DFT results

When Zr2InN [R-3m] is calculated with r2SCAN-L, the formation energy from the elements is -1.13 eV/atom.

We ran DFT (LDA) on ScNaS₂ [R3̄m, #166] (using the ScInS₂ cell parameters) and found that its computed minimum direct band gap is 1.835 eV.

When InAl2Sn [Fm-3m] is calculated with DFT-HSE06 (remark: doubtful), the electronic DOS in a window of about ±0.2 eV centered on the Fermi energy is 0.463 states/eV per atom and the average vF is 11.06 10⁵ m/s.

When TaSiSb [P4/nmm, #129] is calculated with DFT-r2SCAN, the volume per atom is 18.2 Å3/atom.

When SrB2SiO6 [R-3] is calculated with DFT-r2SCAN (remark: doubtful), the harmonic average of the effective mass of holes over crystal directions is 2.377 m_0.

We ran MACE-MPA-0 (machine-learned potential) on Mg₂ScAu [F4̄3m, #216] and found that its bulk modulus B is 70 GPa.

When GeSi3 [P2/m] (-1.5% biaxial strain in the (010) plane, other dimensions held) is calculated with Tersoff (force field) (remark: without LO-TO splitting), the highest phonon wavenumber at q = 0 (without LO–TO splitting) is 553 cm^-1. In the lab, Si0.75Ge0.25 (diamond-type random alloy, Fd-3m) shows a highest zone-centre phonon of 502 cm⁻¹ (film, 300 K, Raman scattering).

When Pd₂PtAg [P4/mmm, #123] is calculated with PBEsol+SOC, the lowest zone-center optical phonon frequency (negative if imaginary) is 88.49 cm^-1.